r2SCAN+U predicts that ZnCoFe4O8 (R3m) has a magnetic moment per atom of 0.50 Bohr magnetons per atom. As measured, Co0.5Zn0.5Fe2O4 (alloy, Fd-3m) has a saturation moment per atom of 0.8286 μB (nanostructure, 4 K, VSM to 10 T).
r2SCAN predicts that Sc3Ga2 (P4/mbm) has a magnetic moment per atom of 0.00 Bohr magnetons per atom.
r2SCAN gives Y6NiS4 (Cmcm) a magnetic moment per atom of 0.05 Bohr magnetons per atom.
r2SCAN+U gives Ba3ScTi2O8 (P-3m1) a magnetic moment per atom of 0.07 Bohr magnetons per atom.
r2SCAN predicts that Fe2Pt (I4_1/amd) has a magnetic moment per atom of 2.12 Bohr magnetons per atom.
r2SCAN predicts that V3Ni12Ga (P4/mmm) has a magnetic moment per atom of 0.00 Bohr magnetons per atom.
r2SCAN gives Ti3Au2Al (P4/mmm) a magnetic moment per atom of 0.14 Bohr magnetons per atom.
r2SCAN+U predicts that ZnCoAs2O7 (P21/c) has a magnetic moment per atom of 0.00 Bohr magnetons per atom.
r2SCAN+U predicts that Sr8CaCu4Re3O24 (Pm-3m) has a magnetic moment per atom of 0.03 Bohr magnetons per atom.
r2SCAN gives Na3MnRh3S8 (R-3m) a magnetic moment per atom of 0.00 Bohr magnetons per atom.
r2SCAN gives Ba2NiC2 (P-3m1) a magnetic moment per atom of 0.24 Bohr magnetons per atom.
r2SCAN gives Zr2CoRu5B2 (P4/mbm) a magnetic moment per atom of 0.31 Bohr magnetons per atom.
r2SCAN gives Rb3CeF8 (I4/mmm) a magnetic moment per atom of 0.08 Bohr magnetons per atom.
r2SCAN gives UPu4O10 (I4/m) a magnetic moment per atom of 1.20 Bohr magnetons per atom.
r2SCAN+U predicts that CrPO4 (Pnma) has a magnetic moment per atom of 0.50 Bohr magnetons per atom.
r2SCAN gives Y2Fe3Ga9 (Cmcm) a magnetic moment per atom of 0.00 Bohr magnetons per atom.
r2SCAN gives Mg2Co (I4/mcm) a magnetic moment per atom of 0.39 Bohr magnetons per atom.
r2SCAN predicts that Zr3TiSn (P2_1/c) has a magnetic moment per atom of 0.00 Bohr magnetons per atom.
r2SCAN+U gives ZnMnSnF6 (P-31c) a magnetic moment per atom of 0.56 Bohr magnetons per atom.
r2SCAN+rVV10 predicts that BaPbMnS3 (Cmcm) has a magnetic moment per atom of 0.00 Bohr magnetons per atom.
r2SCAN predicts that Fe2Ni5Al (I4/mmm) has a magnetic moment per atom of 0.99 Bohr magnetons per atom.
r2SCAN gives WMn2Pd9 (P4/mmm) a magnetic moment per atom of 0.00 Bohr magnetons per atom.
r2SCAN+U predicts that MgMnSiO5 (P-1) has a magnetic moment per atom of 0.00 Bohr magnetons per atom.
r2SCAN predicts that MoNi8Ir2 (P-1) has a magnetic moment per atom of 0.42 Bohr magnetons per atom.
r2SCAN+rVV10 predicts that Na3Bi2UTe6 (C2/m) has a magnetic moment per atom of 0.00 Bohr magnetons per atom.
r2SCAN gives NaEuP3O9 (P-1) a magnetic moment per atom of 0.50 Bohr magnetons per atom.
r2SCAN gives Rb2HgF8 (C2/m) a magnetic moment per atom of 0.00 Bohr magnetons per atom.
r2SCAN gives Nb4FeGa (P4/mcc) a magnetic moment per atom of 0.00 Bohr magnetons per atom.
r2SCAN gives Gd5Pb3 (P6_3/mcm) a magnetic moment per atom of 4.76 Bohr magnetons per atom.
r2SCAN+rVV10 gives Eu3Ge2As4 (P21/c) a magnetic moment per atom of 2.32 Bohr magnetons per atom.
r2SCAN gives SrNiRuAs2 (I-4m2) a magnetic moment per atom of 0.10 Bohr magnetons per atom.
r2SCAN predicts that Rh4PdB2 (Ima2) has a magnetic moment per atom of 0.07 Bohr magnetons per atom.